Simulation summary

Calculations on PbCdGeO4 [Pmc21] with r2SCAN yield a cell parameter a of 3.295 angstrom, a b of 9.926 angstrom, a lattice parameter c of 5.979 angstrom, a ρ_calc of 7.747 g/cm³, a mean distance to the closest neighbouring atom of 2.089 angstrom and a shortest Ge–X distance (X in the first shell) of 1.892 angstrom.

With r2SCAN, we obtain for CaGeTe2 [R-3m] a cell parameter a of 4.374 angstrom, a lattice parameter c of 21.72 angstrom, a ρ_calc of 5.094 g/cm³ and a mean distance to the closest neighbouring atom of 3.073 angstrom.

Calculations on Sc2Sr3O5Te [P4/mmm] with r2SCAN yield a cell parameter a of 4.131 angstrom, a lattice parameter c of 11.17 angstrom, a ρ_calc of 4.884 g/cm³ and a mean distance to the closest neighbouring atom of 2.336 angstrom.

Calculations on AgNCO [Cmcm] with r2SCAN+D3(BJ) yield a cell parameter a of 3.678 angstrom, a b of 10.94 angstrom, a lattice parameter c of 5.831 angstrom, a ρ_calc of 4.243 g/cm³, a mean distance to the closest neighbouring atom of 1.433 angstrom and a shortest N–X distance (X in the first shell) of 1.176 angstrom. Measurements on it find a = 3.88, b = 10.752, c = 5.804 Å (crystal structure redetermination, on the paper's own axes) and a density of 4.107 g/cm³ (orthorhombic, single crystal, X-ray density, X-ray diffraction).

With r2SCAN, we obtain for ZnNi6Ta [P-6m2] a cell parameter a of 5.100 angstrom, a lattice parameter c of 4.090 angstrom, a ρ_calc of 10.79 g/cm³ and a mean distance to the closest neighbouring atom of 2.496 angstrom.

With HSE06, we obtain for PdCs2F3Cl [Amm2] a cell parameter a of 4.145 angstrom, a b of 10.40 angstrom, a lattice parameter c of 8.892 angstrom, a ρ_calc of 4.027 g/cm³ and a mean distance to the closest neighbouring atom of 2.336 angstrom.

Calculations on ordered Sn0.875Si0.125 [R3m] (+0.75% biaxial strain in the (11-20) plane) with r2SCAN yield a cell parameter a of 4.568 angstrom, a lattice parameter c of 44.94 angstrom, a ρ_calc of 5.302 g/cm³, a mean distance to the closest neighbouring atom of 2.756 angstrom, a shortest Si–X distance (X in the first shell) of 2.621 angstrom and a maximum first-shell bond length around silicon of 2.750 angstrom.

With r2SCAN, we obtain for PbAgTeF [P4/nmm] a cell parameter a of 4.272 angstrom, a lattice parameter c of 9.941 angstrom, a ρ_calc of 8.453 g/cm³, a mean distance to the closest neighbouring atom of 2.742 angstrom, a shortest F–X distance (X in the first shell) of 2.573 angstrom and a maximum first-shell bond length around fluorine of 2.573 angstrom.

With r2SCAN, we obtain for CuAg5 [Pmmm] a cell parameter a of 2.857 angstrom, a b of 3.921 angstrom, a lattice parameter c of 8.766 angstrom, a ρ_calc of 10.20 g/cm³ and a mean distance to the closest neighbouring atom of 2.800 angstrom.

Calculations on Zn2Cd2Be3Se7 [R3m] with r2SCAN yield a cell parameter a of 3.927 angstrom, a lattice parameter c of 68.87 angstrom, a ρ_calc of 5.066 g/cm³ and a mean distance to the closest neighbouring atom of 2.341 angstrom.

With r2SCAN, we obtain for ordered FrRb0.5K1.5H3 [Cm] a cell parameter a of 22.20 angstrom, a b of 4.230 angstrom, a lattice parameter c of 7.335 angstrom, a ρ_calc of 3.345 g/cm³, a mean distance to the closest neighbouring atom of 2.936 angstrom and a β (conventional cell) of 109.3 deg.

Calculations on Pb2Sn2S3Se [R-3m] (-4.5% uniaxial strain along [0001]) with r2SCAN yield a cell parameter a of 4.271 angstrom, a lattice parameter c of 39.35 angstrom, a ρ_calc of 6.628 g/cm³, a mean distance to the closest neighbouring atom of 2.943 angstrom, a shortest Se–X distance (X in the first shell) of 2.991 angstrom and a maximum first-shell bond length around selenium of 2.991 angstrom.